Calculated properties

| crystal | space group | experiment | functional | remark | computed VBM–CBM gap [eV] |
|---|---|---|---|---|---|
| tetragonal PrMg8Pt | P4/m | - | r2SCAN meta-GGA | 4f levels left out | 0.00 |
| tetragonal Sr3AlO4F | I4/mcm | - | HSE06 hybrid DFT | - | 5.92 |
| monoclinic YPaBr8 | Cm | - | r²SCAN+rVV10 | - | 1.55 |
| cubic NaSmO2 | Fd-3m | - | HSE06 hybrid DFT | 4f levels left out | 5.33 |
| BaSiN2 | Cmce | optical gap = 4.1 eV (roughly, at an unstated temperature) | HSE06 hybrid DFT | - | 4.14 |
| hexagonal KLuTe2 | P63/mmc | - | HSE06 hybrid DFT | - | 2.01 |
| hexagonal Cs2KAs | P63/mmc | - | DD-RSH-CAM with spin-orbit coupling | - | 0.97 |
| rhombohedral Pb2ScNbO6 | R3 | Pb2ScNbO6 (alloy, Pm-3m): band gap = 3.2 eV (optical absorption edge) | HSE06 hybrid DFT | - | 3.84 |
| orthorhombic HfOCl | Pmmn | - | r²SCAN+rVV10 | - | 0.00 |
| NaNbO3 | R3c | NaNbO3 (perovskite, Pbcm): band gap = 3.3 eV | r²SCANh | - | 4.19 |
| monoclinic Th2(Te2O6)(SO4)2 | P21/c | - | HSE06 hybrid DFT | - | 5.52 |
| tetragonal CaMgF4 | I41/a | - | DD-r²SCANH | - | 13.06 |
| monoclinic HfTaO3N | Pc | Ta0.5Hf0.5N0.5O1.5 (alloy, P21/c): band gap = 2.27 eV (diffuse reflectance) | HSE06 hybrid DFT | - | 3.75 |
| rhombohedral CdCN2 | R-3m | - | r²SCANh | - | 3.52 |
| ZnRu2Se4S | Pca21 | - | HSE06 hybrid DFT | - | 1.49 |
| tetragonal Li3BeMnN4 | I-4 | - | DFT (PBE) | - | 0.86 |